Computed values

Compound  Symmetry  System  Method  Result  experiment
rosiaite-type SrSb2O6  -  -  r²SCAN  net spin moment 0.00 μ_B/atom  -
Mg3ScTi15N20  R3m  -  r²SCAN  density 4.90 g/cm³; energy above the convex hull of competing phases 38 meV/atom; cohesive energy (E_coh) 6.27 eV per atom; density of states at the Fermi level 0.23 per eV per atom  -
CuAu-ordered GaAlAs2  P-4m2  (112) surface  r²SCAN+rVV10  ionisation energy 5.41 eV  -
ThSrP2  I41/amd, tetragonal  -  r²SCAN  high-frequency dielectric constant ε∞ 11.33  -
BiSb  P4/mmm, tetragonal  -  r²SCAN+rVV10  net spin moment 0.00 μ_B/atom  -
Sm3Li3Te2O12  Ia-3d, cubic  -  HSE  volume per atom 12.1 Å³/atom  -
Al2Ti2N  P-3m1, trigonal  -  r²SCAN+D4  net spin moment 0.00 μ_B/atom  -
SrCrO4  P21/c  -  r²SCAN  calculated electronic band gap 3.12 eV  band gap 2.44 eV (powder, UV-visible diffuse reflectance)